Computed values

| Compound | Symmetry | experimental value | Method | Remark | Atomic volume [Å^3/atom] |
|---|---|---|---|---|---|
| Hf5TiZr2O2 | I4/mmm | - | r²SCAN | - | 17.7 |
| RbKCl2 | Fm-3m | - | GGA-PBEsol | - | 27.6 |
| Cu2Ni2Zn4SiGe | P2/m | - | r²SCAN | - | 13.6 |
| SbGaO2Se | P4mm | - | PBEsol+D3(BJ) | - | 16.1 |
| Pb2SnS2Te | P-3m1 | - | GGA-PBEsol | - | 27.3 |
| stannic oxide | P4_2/nmc | SnO2 (P42/mnm): volume 11.91 Å³/atom (diffraction) | HSE | - | 11.4 |
| MgRhZn | Pm | - | PET-MAD-S 1.6 (machine-learned potential) | - | 14.6 |
| Rb2CuAuCl2Br4 | I4/mmm | - | GGA-PBEsol | - | 29.0 |
| Ti4CN3 | P2/c | - | r²SCAN | - | 9.6 |
| Zn4STe3 | P-43m | - | HSE | - | 26.5 |
| LaPtGeN | P4/nmm | - | r²SCAN | - | 17.6 |
| Co2Ge3 | C2/c | - | r²SCAN+rVV10 | - | 14.5 |
| TiAuZn2 | P4/mmm | - | MACE-MPA-0 (machine-learned potential) | - | 16.0 |
| HfZrO | P3m1 | - | r²SCAN | - | 15.6 |
| Cd5BeS3Te3 | Cm | - | r²SCAN | - | 27.7 |
| LiCu2SbS4 | Pc | - | PET-OMAD-S (machine-learned potential) | - | 19.6 |
| K2MgH4 | I4/mmm | volume 15.82 Å³/atom (diffraction) | SevenNet-l3i5 (machine-learned potential) | - | 15.9 |
| CaCoB | P4/nmm | - | GGA-PBEsol | - | 16.7 |
| Si3C2 | Imm2 | - | r²SCAN | - | 11.8 |
| NiAg2Al4 | I4mm | - | EAM (force field) | - | 16.0 |
| LiAl4InS4Se4 | P-42m | - | GGA-PBEsol | - | 23.0 |
| AuTlBr4 | C2/m | - | rVV10 | - | 33.0 |
| Hf3TiMo2C4N2 | C2 | - | MACE-MPA-0 (machine-learned potential) | - | 11.3 |
| Hf2ZrTiPt4S16 | C2/m | - | rev-vdW-DF2 | - | 20.1 |
| MnSnSb2O8 | Cmmm | - | GGA-PBEsol | not the ground state | 11.9 |
| Zr4Se2TeS5 | Cm | - | rVV10 | - | 25.3 |
| scandium monotelluride | Fm-3m | ScTe (P63/mmc): volume 24.71 Å³/atom (293 K, diffraction) | rMS-RPBEl | - | 25.7 |
| Ba2UCuO6 | I4/m | - | r²SCAN | - | 14.9 |
| HfZr3Mo2Si4 | Amm2 | - | r²SCAN | - | 17.0 |
| HfGe | Cmcm | - | GGA-PBEsol | - | 17.8 |
| Cu2SiS3 | Imm2 | - | DFT-LDA | - | 16.7 |
| Mg2Ga2AlVS6Se2 | Cm | - | r²SCAN | - | 23.1 |